Simulation summary

- GdAu₂Si₂ in No. 139: DFT-PBE V/N 19 Å³ per atom; vs experiment: volume 18.30 Å³/atom (diffraction)